DFT results

γ-CsPbI3 in Pnma by BLYP => volume 54.5 Å³ per atom; vs measured: volume 44.51 Å³/atom (295 K, diffraction)
F3Sb in Ama2 by HSEsol => calculated band gap 5.64 eV; vs measured: optical gap 4.3 eV (UV-vis-NIR absorption edge)
CsI3Sn in Pnma by r2SCAN0 (remark: it relaxed far from the starting structure) => formation energy -1.09 eV per atom
spinel Ag2MoO4 by r2SCAN meta-GGA (remark: the highest polar mode's) => TO phonon at Γ 783 cm⁻¹
ZnSb2O6 in P42/mnm, on the r2SCAN structure by G0W0 from HSE06 => calculated least direct gap 3.77 eV; vs measured: band gap 3.35 eV (powder, UV-vis diffuse reflectance)
B4U in P4/mbm by vdW-DF3-opt2 => magnetic moment 0.00 μB per atom
HfRh in Pm-3m by r2SCANh => volume 17.2 Å³ per atom; vs measured: volume 16.80 Å³/atom (diffraction)
CeSi in Pnma by DFT (PBE) => formation energy -0.65 eV per atom
h-LuMnO3 in P63cm by HSE06+D3 => lattice constant a 5.991 Å, lattice constant c 11.309 Å; vs measured: a = 6.048, c = 11.383 Å (hexagonal, 298 K, synchrotron powder XRD)
rock-salt BaTe by BLYP => formation energy -1.94 eV per atom; vs measured: formation enthalpy -64.4 kcal/mol (298 K)
BrCuSe3 in Pmna by HSE06+D3 => volume 23.3 Å³ per atom; vs measured: volume 24.80 Å³/atom (diffraction)
In2Na2S6Si in Cc by PBE0 => formation energy -0.98 eV per atom
CoO2Pd delafossite by rVV10 => isotropic shear modulus 83.4 GPa, isotropic Young's modulus 219 GPa, isotropic Poisson's ratio 0.316, elastic constant C11 300 GPa, elastic constant C12 116 GPa, elastic constant C13 126 GPa
LiZnPO4 in Cc by B3LYP => calculated least direct gap 6.45 eV
demicheleite-(I) (BiIS) in Pnma by r2SCAN meta-GGA => lattice constant a 8.787 Å, lattice constant b 4.198 Å, lattice constant c 10.654 Å; vs measured: a = 8.513, b = 4.176, c = 10.262 Å (powder X-ray diffraction, on the paper's own axes)
Al20LaTi2 in Fd-3m by HSE06 hybrid DFT => volume 17.2 Å³ per atom; vs measured: volume 17.52 Å³/atom (298 K, diffraction)
monoclinic Ni3Ta by PET-OMATPES (a learned potential that was trained on r2SCAN), at its own relaxed structure and not DFT's => formation energy -0.33 eV per atom
rock-salt FK by HSE06 hybrid DFT => formation energy -2.79 eV per atom; vs measured: formation enthalpy -567.3 kJ/mol (298 K)
monoclinic MoO2 by MS2 => formation energy -1.97 eV per atom; vs measured: formation enthalpy -143 kcal/mol (298 K)
TbScO3 in Pnma by rVV10 => lattice constant a 5.787 Å, lattice constant b 7.980 Å, lattice constant c 5.493 Å; vs measured: a = 5.73, b = 7.916, c = 5.464 Å (orthorhombic perovskite, Pnma setting, powder X-ray diffraction, on the paper's own axes)
rock-salt CNb in Fm-3m by r2SCAN-L (remark: without LO-TO splitting) => highest zone-center phonon 506 cm⁻¹; vs measured: zone-centre TO phonon 17 THz (zone-centre optical mode, TO and LO not distinguished)
Dy4GaS9Sb in Aea2, using the r²SCAN-relaxed structure by CAM-B3LYP (remark: 4f levels left out) => calculated least direct gap 5.96 eV; vs measured: band gap 2.58 eV (orthorhombic)
rutile-type F2Mn by DFT-LDA (remark: the highest polar mode's) => TO phonon at Γ 384 cm⁻¹
B3NO10Pb3 in Pnma by vdW-DF2 => volume 14.8 Å³ per atom; vs measured: volume 13.46 Å³/atom (293 K, diffraction)